r²SCAN+D3(BJ)-ATM run on monoclinic Mo₃VS₇Te (space group Pm, No. 6) finished: density of states within about 0.4 eV of the Fermi level = 0.357 states/eV per atom
HSEsol run on orthorhombic RuWO₅ (space group Amm2, No. 38), at a (100) biaxial strain of -0.75%, indices referred to the ordered structure's axes finished: density of states within about 0.4 eV of the Fermi level = 0.142 states/eV per atom
optB86b-vdW run on monoclinic SnI₂O₆F₂ (space group P2₁, No. 4), neutral I vacancy defect (Vac_I) (site 2 of 2), supercell of 44 atoms finished: calculated widest gap near the Fermi level = 1.797 eV, calculated gap between filled and empty levels = 1.058 eV; vs experiment: undoped SnI2O6F2 (P21): band gap = 4.08 eV
HSE06 hybrid DFT run on triclinic In₃Al₃P₂Sb₄ (space group P1, No. 1), neutral P-on-Al antisite (P_Al) (site 1 of 3), 24-atom supercell, elemental reference states (remark: doubtful: it includes the strain energy of another functional's geometry) finished: formation energy = 2.39 eV